Within optB88-vdW, rhombohedral SiC (R-3m) is found to have a bulk modulus K of 189 GPa. Experimentally, SiC (phase not stated) has a bulk modulus of 220 GPa (approximate).
Within rev-vdW-DF2, trigonal InBNP (P3m1) is found to have an atomic volume of 15 Å³ per atom.
Within GGA-PBEsol, rock-salt NaCl (Fm-3m) (remark: doubtful; without LO-TO splitting) is found to have a maximum zone-center phonon frequency (no LO-TO splitting) of 174 cm^-1. In the lab, NaCl (Fm-3m) shows a highest zone-centre phonon of 164 cm⁻¹ (film, far-infrared transmission).
tetragonal Mn2Fe2CoNi3 (P4mm) ((001) biaxial strain, ε = +3%) was studied in GGA-PBEsol, where its a-axis lattice constant equals 2.506 Å, its unit-cell parameter c equals 13.75 Å, its calculated density equals 8.783 g/cm^3, its avg. NN distance rNN equals 2.453 Å, its smallest first-neighbour distance of iron equals 2.478 Å and its largest Fe–ligand distance in the first coordination shell equals 2.506 Å.
hexagonal GaBNAs (P-6m2) (external pressure of 1 GPa) was studied in DFT-LDA, where its calculated bandgap energy equals 0.6 eV.
Within GGA-PBE, tetragonal Cr2Tl (I4/mmm) (uniaxial strain ∥ [001]: +1%) is found to have a lowest zone-centre optic mode frequency (negative when imaginary) of 110.0 cm^-1.
Within GGA-PBEsol, RbGeBrI2 (Cm) (+1.2% uniaxial strain along [001]) is found to have an atomic volume of 39 Å³ per atom.
Within HSE, monoclinic BiSbS3 (C2/m) is found to have a calculated bandgap energy of 1.0 eV.